Simulation summary

Compound; Space group; System; Method; Remark; Result; measured
In4Al2NAs5; P3m1, trigonal; -3% (0001) biaxial strain; PET-OMat-S (machine-learned potential); -; volume 24 Å³/atom; -
BaSrNiSbO6; F-43m; -; DFT-r2SCAN; -; "lattice constant a 7.930 Å; density 6.678 g/cm³; mean distance to the nearest neighbour 2.137 Å"; -
TlHBr2; I4/mcm, tetragonal; -; WC; -; "elastic constant C33 20.47 GPa; elastic constant C44 6.95 GPa; Poisson's ratio (Hill average) 0.331; longitudinal speed of sound in a polycrystal 2.312 km/s; transverse speed of sound in a polycrystal 1.163 km/s; elastic Debye temperature 129.6 K"; -
CaTiAs2O8; C2/m, monoclinic; -; DFT-HSE06; -; calculated smallest direct gap 3.856 eV; -
FeZn2InN; P4/mmm, tetragonal; -; PBEsol+SOC; not the ground state; net moment 0.1 μB/atom; -
SrPbZr3O8; Cm; -; DFT-r2SCAN; doubtful; hole mass (harmonic mean over directions) 1.454 m_e; -
Cr4Al2SiC; P-6m2, hexagonal; P = 6 GPa; DFT (LDA); -; "density of states within about 0.4 eV of the Fermi level 0.949 states/eV per atom; largest spin moment on one atom 0.000 μB"; -
LuGaB2O6; R-3, rhombohedral; -; AM05; -; mean electron mass 0.62 m_e; -
Ba2UMnS6; Fm-3m, cubic; uniaxial [110] strain of +1.5%; DFT-HSE06; -; net moment 0.5 μB/atom; -
Ag4ScGaB2S8; C2, monoclinic; -; MACE-MPA-0 (machine-learned potential); -; energy of formation -0.5 eV/atom; -
MnP-type PdSi; -; -; PET-OMat-S (machine-learned potential); -; "shear modulus (Hill average) 53.65 GPa; Young's modulus (Hill average) 143.0 GPa; Poisson's ratio (Hill average) 0.333; longitudinal speed of sound in a polycrystal 5.375 km/s; transverse speed of sound in a polycrystal 2.689 km/s; elastic Debye temperature 363.7 K"; -
RhIn2; Fm-3m, cubic; -; PET-OMat-S (machine-learned potential); -; volume 22 Å³/atom; -
CuZr; R-3m, rhombohedral; -; DFT-r2SCAN; doubtful: it includes the strain energy of another functional's geometry; energy relative to the Cm structure 356.9 meV/atom; -
Y3Ru2In; P4/mmm, tetragonal; uniaxial [100] strain of +1%; DFT-HSE06; -; volume 22 Å³/atom; -
Ba4ZnAg2Al; Cm, monoclinic; -; optPBE-vdW; doubtful: it includes the strain energy of another functional's geometry; energy relative to the Pmm2 order with 50% unlike pairs 1.244 meV/atom; -
SiGe4; R-3m, rhombohedral; P = 1.5 GPa; DFT-r2SCAN; -; calculated smallest direct gap 0.606 eV; Si0.2Ge0.8 (hexagonal (lonsdaleite, 2H) random alloy, P63/mmc): band gap = 0.57 eV (nanostructure, 4 K, photoluminescence)
SrYKSe3; Cmcm; -; DFT-PBEsol; doubtful: the cell's symmetry or starting geometry may have kept it from a lower structure; energy of formation -1.6 eV/atom; -
GeSbTe3; R3m, rhombohedral; +1.5% (0001) biaxial strain; rev-vdW-DF2; -; calculated band gap 0.0 eV; -
Nb3Ru4Zn; R-3m; -; DFT-r2SCAN; -; "density 10.27 g/cm³; mean distance to the nearest neighbour 2.662 Å; lattice constant a 4.400 Å; lattice constant c 21.66 Å; mean distance from the Nb site to its first shell of neighbours 2.837 Å"; -
brannerite-type ZnV2O6; C2/m, monoclinic; +2% uniaxial deformation along [001], cell otherwise fixed; DFT-r2SCAN; -; mean electron mass 1.73 m_e; -
BiSbTe3; -; ultrathin sheet, uniaxial strain εxx = +1%, x ∥ shortest lattice vector; DFT-PBEsol; -; ionization energy 5.1 eV; -
Li2InGaSe2Te2; P1, triclinic; -; DFT-HSE06; -; calculated band gap 1.1 eV; -
PbH3F; Pnma, orthorhombic; -; rMS-RPBEl; doubtful; hole mass (harmonic mean over directions) 5.558 m_e; -
TaWCr2C4; C2/m, monoclinic; lattice parameters set to TaWV2C4 values; DFT-r2SCAN; -; net moment 0.5 μB/atom; -